{"compound": "Ag2SeP", "space_group": "#166", "system": "at p = 2.5 GPa", "method": "PBE", "D(E) averaged from about 0.2 eV below to about 0.2 eV above EF [states/eV per atom]": 0.491, "mean magnitude of the group velocity on the Fermi surface [10⁵ m/s]": 6.836}
{"compound": "AlN", "space_group": "#194", "expt.": "AlN (P63mc): shear modulus = 130.8 GPa, Young's modulus = 308 GPa (ceramic, 298 K, dense)", "method": "MACE-MPA-0 (machine-learned potential)", "arithmetic mean of the Voigt and Reuss shear moduli [GPa]": 232.0, "modulus of elasticity (Hill average) [GPa]": 542.9, "total energy per atom referenced to the wurtzite (B4) structure [meV/atom]": 275.4}
{"compound": "Sc2GaAlO6", "space_group": "Cm", "system": "+1.5% uniaxial strain along [100]", "method": "SCAN", "calculated bandgap [eV]": 3.4}
{"compound": "ordered Ta0.5Nb0.5Se4", "space_group": "#89", "method": "PBEsol", "remark": "without LO-TO splitting", "highest Γ-point phonon frequency [cm-1]": 265}
{"compound": "H", "space_group": "#139", "expt.": "H2 (P63/mmc): band gap = 14.5 eV (vacuum-ultraviolet absorption)", "method": "HSE06", "calculated min. direct gap [eV]": 11.24}
{"compound": "Fe3O4", "space_group": "#227", "expt.": "saturation moment per atom = 0.586 μB (approximate)", "method": "r2SCAN", "remark": "not the ground state", "net magnetic moment μ [μB/atom]": 1.4}
{"compound": "ordered PdGe0.25Si0.75", "space_group": "#6", "method": "PBE", "formation enthalpy [eV/atom]": -0.5}
{"compound": "V2CSi", "space_group": "R-3m", "system": "on the lattice of Nb2CSi", "method": "PET-OMat-S (machine-learned potential)", "lowest zone-centre optic mode frequency (negative when imaginary) [cm-1]": 70.07}
{"compound": "L10 AuPd", "space_group": "#123", "method": "PBE", "arithmetic mean of the Voigt and Reuss shear moduli [GPa]": 39.93, "modulus of elasticity (Hill average) [GPa]": 110.3, "elastic stiffness coefficient c11 [GPa]": 204.5, "elastic stiffness coefficient c12 [GPa]": 114.3, "elastic stiffness coefficient c13 [GPa]": 143.1, "elastic stiffness coefficient c33 [GPa]": 184.3}
{"compound": "ZrTe2", "space_group": "Pa-3", "method": "rVV10", "cell volume per atom [Å³/atom]": 31}
{"compound": "chalcopyrite In0.5Ga0.5P", "system": "-3% (001) biaxial strain", "method": "GFN1-xTB (tight binding)", "cell volume per atom [Å³/atom]": 23}
{"compound": "SnGe3", "space_group": "P63mc", "system": "+1% biaxial strain in the (0001) plane, other dimensions held", "method": "MACE-MPA-0 (machine-learned potential)", "E(ε) − E(0) [meV/atom]": 2.190, "average in-plane stress (tensile positive) [GPa]": 1.292}
{"compound": "YSc2N3", "space_group": "#11", "method": "PET-OMat-S (machine-learned potential)", "bulk modulus B0 [GPa]": 174}
{"compound": "BiSbTe3", "system": "2D sheet, biaxially strained in plane by +3%", "method": "PBEsol+D3", "remark": "doubtful", "ionization potential (IP) [eV]": 5.3}
{"compound": "Y2TaAsO8", "space_group": "Cm", "system": "-2% biaxial strain in the (100) plane", "method": "r2SCAN", "remark": "doubtful", "orientationally averaged effective hole mass (harmonic average) [m0]": 3.584}
{"compound": "KScHf2O6", "space_group": "Amm2", "system": "at 2.5 GPa", "method": "PBE", "cell volume per atom [Å³/atom]": 14}
{"compound": "Mg2SnSiN4", "space_group": "I-4", "system": "+1.6% uniaxial strain along [001]", "method": "HSE06@PBE", "calculated min. direct gap [eV]": 3.461}
{"compound": "MnCoAs", "space_group": "#25", "method": "MACE-MPA-0 (machine-learned potential)", "cell volume per atom [Å³/atom]": 13}
{"compound": "CuO", "space_group": "#131", "system": "+2.4% [001] uniaxial strain, lateral dimensions fixed", "method": "PBE", "lowest zone-centre optic mode frequency (negative when imaginary) [cm-1]": 173.0}
{"compound": "CuAl2-type CrSb2", "space_group": "I4/mcm", "system": "spins alternating (100) planes", "expt.": "CrSb2 (I4/mcm): saturation moment per atom = 0.4 μB (saturation moment)", "method": "revTPSS", "net magnetic moment μ [μB/atom]": 0.0}
{"compound": "ordered In0.5GaAl0.5O3", "space_group": "#146", "method": "MACE-MPA-0 (machine-learned potential)", "cell volume per atom [Å³/atom]": 10}
{"compound": "tetragonal perovskite KNbO3", "expt.": "volume = 12.98 Å³/atom (diffraction)", "method": "MACE-MPA-0+D3(BJ) (machine-learned potential)", "cell volume per atom [Å³/atom]": 13}
{"compound": "CsKI2", "space_group": "P-3m1", "method": "PBE", "calculated min. direct gap [eV]": 3.764}
{"compound": "MoS2", "system": "sheet", "method": "PBE", "ionization potential (IP) [eV]": 6.0}
{"compound": "CsCl-type YRh", "system": "-0.75% strain applied along the [001] axis", "expt.": "unstrained YRh (Pm-3m): volume = 19.77 Å³/atom (diffraction)", "method": "revPBE", "cell volume per atom [Å³/atom]": 21}
{"compound": "SiGe", "space_group": "Imm2", "expt.": "Si0.5Ge0.5 (alloy, amorphous): optical gap = 1.45 eV (film, hydrogenated a-Si,Ge:H, about 50 at.% Ge, glow discharge, Tauc plot)", "method": "B3PW91", "calculated bandgap [eV]": 1.2}
{"compound": "Pb2GaVO6", "space_group": "#123", "system": "at p = 4 GPa", "method": "PBE", "a [Å]": 3.881, "unit cell dimension c [Å]": 7.826, "density [g/cm3]": 8.891, "mean NN distance [Å]": 2.054, "shortest Pb–neighbor distance in the first coordination shell [Å]": 2.664, "largest Pb–ligand distance in the first coordination shell [Å]": 2.850}
{"compound": "NaBrF2", "space_group": "#166", "method": "HSE06@PBE", "calculated bandgap [eV]": 4.3}
{"compound": "ordered In0.125Ga0.75Sc0.125N", "space_group": "#111", "method": "GFN1-xTB (tight binding)", "arithmetic mean of the Voigt and Reuss shear moduli [GPa]": 43.87, "modulus of elasticity (Hill average) [GPa]": 115.0, "elastic stiffness coefficient c11 [GPa]": 144.8, "elastic stiffness coefficient c12 [GPa]": 79.19, "elastic stiffness coefficient c13 [GPa]": 80.62, "elastic stiffness coefficient c33 [GPa]": 138.4}
{"compound": "CrMoN2", "space_group": "#164", "system": "at the lattice parameters of NbMoN2", "method": "PBEsol", "D(E) averaged from about 0.2 eV below to about 0.2 eV above EF [states/eV per atom]": 0.806, "DOS spin polarization near EF [%]": 29.44, "max. atomic spin moment ms [Bohr magnetons]": 0.999}
{"compound": "KBiTe2", "space_group": "R-3m", "system": "+1.6% biaxial strain in the (0001) plane", "method": "PBE", "lowest zone-centre optic mode frequency (negative when imaginary) [cm-1]": 57.16}
{"compound": "cubic CsMnF3", "space_group": "Pm-3m", "method": "MACE-MPA-0 (machine-learned potential)", "remark": "not the ground state", "cell volume per atom [Å³/atom]": 17}